{"formula": "LaKP2Se6", "sg": "P21/c", "xc": "r²SCAN+rVV10", "bulk modulus [GPa]": 27}
{"formula": "Pt3CaS4", "sg": "Pm-3n", "xc": "r²SCAN", "bulk modulus [GPa]": 130}
{"formula": "NbKO2F", "sg": "P4/mmm", "xc": "r²SCAN", "bulk modulus [GPa]": 143}
{"formula": "rutile-type ZrO2", "sg": "P42/mnm", "xc": "GGA-PBEsol", "bulk modulus [GPa]": 210, "observed": "ZrO2 (P21/c): bulk modulus 187 GPa (single crystal, average of single-crystal elastic constants from Brillouin scattering)"}
{"formula": "Zn2CdTe3", "sg": "Cc", "xc": "r²SCAN", "bulk modulus [GPa]": 46}
{"formula": "Tc3Hf5O", "sg": "P4/mmm", "xc": "GGA-PBEsol", "bulk modulus [GPa]": 192}
{"formula": "NbRbSe2", "sg": "P63/mmc", "xc": "r²SCAN+rVV10", "bulk modulus [GPa]": 65}
{"formula": "LaMg3Sb5Se6S6", "sg": "Cm", "xc": "r²SCAN", "bulk modulus [GPa]": 24}
{"formula": "Ga2In5", "sg": "Ibam", "xc": "r²SCAN", "bulk modulus [GPa]": 45}
{"formula": "Bi2GeTe4", "sg": "R-3m", "xc": "r²SCAN+rVV10", "bulk modulus [GPa]": 32}
{"formula": "AgBe3AlO5", "sg": "R-3m", "xc": "r²SCAN", "bulk modulus [GPa]": 202}
{"formula": "chalcopyrite GaInP2", "xc": "r²SCAN", "bulk modulus [GPa]": 77}
{"formula": "GaZn4Ag3", "sg": "P-6m2", "xc": "r²SCAN", "bulk modulus [GPa]": 96}
{"formula": "Si16C17", "sg": "P31m", "xc": "r²SCAN", "bulk modulus [GPa]": 230}
{"formula": "Ta3Ge", "sg": "P42/n", "xc": "GGA-PBEsol", "bulk modulus [GPa]": 214}
{"formula": "W4Ti3Si4N13", "sg": "P-3m1", "xc": "r²SCAN", "bulk modulus [GPa]": 121}
{"formula": "Li2ZnNi2TiO6", "sg": "C2/m", "xc": "r²SCAN", "bulk modulus [GPa]": 163}
{"formula": "ZrNi3Y4O14", "sg": "Pmna", "xc": "r²SCAN+U", "bulk modulus [GPa]": 199}
{"formula": "half-Heusler PtYSb", "xc": "r²SCAN", "bulk modulus [GPa]": 108}
{"formula": "LaBi3Ge3Se3S9", "sg": "Cc", "xc": "r²SCAN", "bulk modulus [GPa]": 31}
{"formula": "RuAsP", "sg": "Pmn21", "xc": "r²SCAN", "bulk modulus [GPa]": 180}
{"formula": "Ru3MoB4", "sg": "P-6m2", "xc": "r²SCAN", "bulk modulus [GPa]": 312}
{"formula": "C1b SnPtMn", "xc": "r²SCAN", "bulk modulus [GPa]": 115}
{"formula": "Sn2HgGe4SiAs2", "sg": "I-4m2", "xc": "r²SCAN", "bulk modulus [GPa]": 61}